DFT results

When a (010)-oriented GaAl2Sb3 surface (space group Cm) (6.5 Å film) is calculated with DFT-PBE, the theoretical band gap is 0.00 eV.
When a slab model of the (111) surface of LiZn (about 14 Å thick, with Ga for the outermost Zn) is calculated with DFT-PBE, the work function is 4.43 eV.
We ran PW91 on corundum-type In2O3 (space group R-3c) and found that its theoretical band gap is 1.00 eV. Measurements on it find an optical gap of 3.7 eV (corundum (α)).
We ran HSE06@PBE on a (001)-oriented rock-salt PbTe surface (9.7 Å film) and found that its theoretical smallest direct gap is 1.229 eV. Experiment gives bulk PbTe (rocksalt, Fm-3m) a smallest direct gap of 0.32 eV (300 K).
We ran DFT-PBE on a (110)-oriented PtInAl surface (space group F-43m) (6.6 Å film) and found that its work function is 4.39 eV.
When the neutral point defect V_{C} (next to 4 Mo and 2 W) in WMoC (space group I-4m2) (30-atom cell, from the pure elements) is calculated with PET-OMAD-S (machine-learned potential), the formation energy is 0.68 eV.
When the (110) surface of beta-cristobalite SiO2 (space group I-42d) (7.1 Å film) is calculated with PBE0@PBE, the electron affinity is 3.70 eV. Experimentally, SiO2 (amorphous) has an electron affinity of 0.9 eV (300 K, approximate).
When a (010)-oriented HfTiSi4 surface (space group Amm2) (5.4 Å film) is calculated with DFT-PBE, the work function is 4.49 eV.
When a (001)-oriented B27 TiSi surface (5.0 Å film) is calculated with DFT-PBEsol, the work function is 4.45 eV.
We ran DFT-PBE on a slab model of the (11-20) surface of InGaNAs (about 7 Å thick (on the ordered crystal's own axes), with P for the outermost As) and found that its theoretical smallest direct gap is 0.448 eV.
When a (100)-oriented AgCuAl surface (space group I4mm) (14.2 Å film) is calculated with PBE+D3(BJ) (remark: doubtful), the density of states within about 0.2 eV of the Fermi level is 0.308 states/eV per atom.
We ran DFT-PBEsol on Ru2CoPtAl4 (space group P4/mmm) and found that its bulk modulus is 209 GPa.
When the point defect Ta_{Zr} in ZrCoNiSi2 (space group I-4m2) (1 in 5) is calculated with DFT-r2SCAN (remark: doubtful: it includes the strain energy of another functional's geometry), the substitution energy is 1.80 eV.
We ran HSE06@PBE on a (110)-oriented chalcopyrite-type ZnSiP2 surface (7.6 Å film) and found that its theoretical smallest direct gap is 1.822 eV. Experimentally, bulk ZnSiP2 (I-42d) has a smallest direct gap of 3.03 eV (80 K, thermoreflection).
When KMgAs (space group P4/nmm) is calculated with DFT-PBE, the volume is 27.5 Å³ per atom.
We ran PET-OMat-S (machine-learned potential) on InGa2Sb3 (space group P3m1) (remark: without LO-TO splitting) and found that its highest zone-center phonon is 201 cm⁻¹.
When CrAsBr (space group R3m) is calculated with DFT-PBEsol, the largest spin moment on one atom is 2.322 μB, the shear modulus (Hill average) is 20.62 GPa, the Young's modulus (Hill average) is 52.53 GPa and the elastic constant C11 is 63.19 GPa.
We ran revPBE on a neutral Sb-on-P antisite in Al5PAs3Sb (space group R3m) (40-atom cell, from the pure elements) (remark: doubtful: it includes the strain energy of another functional's geometry) and found that its formation energy is 1.39 eV.
We ran PBE+D3(BJ) on NbSSe (space group P3m1) and found that its volume is 19.4 Å³ per atom.
When the neutral point defect Ni_{Co} in CoNiGe2 (space group Pmn21) (32-atom cell, from the pure elements) is calculated with PET-OMat-S (machine-learned potential), the formation energy is -0.19 eV.
When SnGeSe2 (space group P21/m) is calculated with rev-vdW-DF2, the volume is 25.6 Å³ per atom.
We ran PBE+D3(BJ) on a (010)-oriented Ga3AlAs4 surface (space group Cm) (10.2 Å film) (remark: doubtful: it includes the strain energy of another functional's geometry) and found that its surface energy is 0.75 J/m².
We ran DFT-PBE on a (010)-oriented PdTeSe surface (space group C2/m) (5.9 Å film) and found that its work function is 5.01 eV.
We ran DFT (LDA) on a neutral Ge-on-Si antisite in SiGe (space group Pmma) (under -1.2% of biaxial strain in the (100) plane ({110} on the underlying cubic axes), 32-atom cell, Si-rich) (remark: doubtful: it includes the strain energy of another functional's geometry) and found that its formation energy is -0.05 eV.
We ran MACE-MPA-0 (machine-learned potential) on a (11-20)-oriented MgCd2ZnS4 surface (space group P3m1) (10.0 Å film) and found that its surface energy is 0.33 J/m².
We ran r2SCAN+D3(BJ) on a neutral Mg vacancy in MgCdSSe (space group P3m1) (36-atom cell) and found that its net spin moment of the cell is 2 μB and its largest spin moment on one atom is 0.253 μB.
When Hf3ZrC4 (space group Cmmm) is calculated with DFT-PBEsol, the density of states within about 0.4 eV of the Fermi level is 0.150 states/eV per atom.
We ran PET-OMAD-S (machine-learned potential) on ZnCdTe2 (space group P-4m2) and found that its energy of mixing from ZnTe and CdTe in the F-43m structure is 10.52 meV/atom.
We ran DFT-PBEsol on Al5P3Sb2 (space group I-4m2) (remark: doubtful) and found that its electron effective mass is 0.26 electron masses.
When a neutral Si vacancy in FeB-type HfSi (space group Pnma) (32-atom cell) is calculated with DFT-PBE, the mean outward shift of the defect site's first shell of neighbours is -0.026 Å and the largest shift of a host atom is 0.110 Å.
When a (110)-oriented TiTaRu2 surface (space group P4/mmm) (8.7 Å film) is calculated with DFT-PBEsol, the mean distance to the nearest neighbour is 2.609 Å, the distance between the film's outermost nuclei is 6.694 Å and the shortest distance between two atoms is 2.539 Å.
We ran PW91 on a (100)-oriented pyrite PdSe2 surface (12.6 Å film) and found that its work function is 4.89 eV. In the lab, PdSe2 (puckered pentagonal layered, Pbca) shows a work function of 4.88 eV (film, 20 layers, Kelvin probe force microscopy).